LDA predicts that Ca2AgCuP2 in P-6m2 has an electronic DOS in a window of about ±0.2 eV centered on the Fermi energy of 0.137 states/eV per atom.

r2SCAN+SOC gives Ti2GaGe3 in Amm2 (+2.4% equibiaxial strain in (001), other strain components zero) an electronic DOS in a window of about ±0.2 eV centered on the Fermi energy of 0.333 states/eV per atom, a strain energy of 17.81 meV per atom and a mean in-plane stress σ∥ (positive = tensile) of 7.022 GPa.

Experiment gives unstrained Fe3Ga (Fm-3m) an ordered moment of 2.5 μB (for Fe). TM predicts that Fe3Ga in Immm (+1% uniaxial deformation along [010]) has an electronic DOS in a window of about ±0.2 eV centered on the Fermi energy of 0.542 states/eV per atom, a ⟨vF⟩ of 3.970 10⁵ m/s, a spin polarisation in the vicinity of the Fermi level of -20.05 % and a maximum local spin moment of 2.426 Bohr magnetons.

HSE06 gives PdRhIn2 in Fm-3m (cell parameters taken from PdNiIn2) an electronic DOS in a window of about ±0.2 eV centered on the Fermi energy of 0.387 states/eV per atom and a ⟨vF⟩ of 8.929 10⁵ m/s.

optPBE-vdW predicts that InGaAsSb in P4mm has an electronic DOS in a window of about ±0.2 eV centered on the Fermi energy of 0.387 states/eV per atom and a ⟨vF⟩ of 7.539 10⁵ m/s.

vdW-DF-C09 predicts that Ta2Co in I4/mcm has an electronic DOS in a window of about ±0.2 eV centered on the Fermi energy of 0.853 states/eV per atom.

optB88-vdW gives CuGeBi in F-43m an electronic DOS in a window of about ±0.2 eV centered on the Fermi energy of 0.348 states/eV per atom and a ⟨vF⟩ of 6.697 10⁵ m/s.

vdW-DF predicts that TaIrPtZn in I-4m2 has an electronic DOS in a window of about ±0.2 eV centered on the Fermi energy of 0.351 states/eV per atom and a ⟨vF⟩ of 2.739 10⁵ m/s.

r2SCAN+SOC gives Nb3Zn2In in P4/mmm (cell parameters taken from Hf3Zn2In) an electronic DOS in a window of about ±0.2 eV centered on the Fermi energy of 0.509 states/eV per atom.

r2SCAN+SOC gives Zr2InN in P63/mmc (+0.75% biaxial strain in the (0001) plane) an electronic DOS in a window of about ±0.2 eV centered on the Fermi energy of 0.411 states/eV per atom, a strain energy of 1.465 meV per atom and a mean in-plane stress σ∥ (positive = tensile) of 1.791 GPa.

r2SCAN+SOC gives Cu7Ga in Fm-3m (cell parameters taken from Cu7Si) (remark: doubtful: the k-mesh, or the interpolation on it, may be too coarse) an electronic DOS in a window of about ±0.2 eV centered on the Fermi energy of 0.237 states/eV per atom.

mBEEF gives Hf3TaPd2 in P4mm (on the lattice of Hf3ZrPd2) an electronic DOS in a window of about ±0.2 eV centered on the Fermi energy of 0.638 states/eV per atom.